compound	space group	case	theory	average volume per atom [A^3/atom]	measured
LaN3V	P1	-	DFT (r2SCAN)	13	-
Co3InSn2	P6/mmm	-	DFT (r2SCAN)	17	-
Al2Ti	Pnma	-	DFT (r2SCAN)	16	Al2Ti (Cmmm): volume 16.09 Å³/atom (diffraction)
C2V5	C2/c	-	DFT (r2SCAN)	11	-
Sc2Si	Pnma	-	DFT (r2SCAN)	20	-
Ca5Hg3	I4/mcm	-	DFT (r2SCAN)	31	volume 30.81 Å³/atom (diffraction)
AlPSi	P3m1	spin polarization neglected	DFT (r2SCAN)	20	-
Ni2Si3Ti2	Cmcm	-	DFT (r2SCAN)	13	-
AlIn2P3	I-4m2	-	r2SCAN+rVV10	24	-
C40 Ge2Nb	-	-	DFT (r2SCAN)	16	-
ZnO	F-43m	-	r2SCAN+rVV10	12	ZnO (P63mc): volume 11.90 Å³/atom (293 K, diffraction)
Ca6TiO8	Fm-3m	-	DFT (r2SCAN)	14	-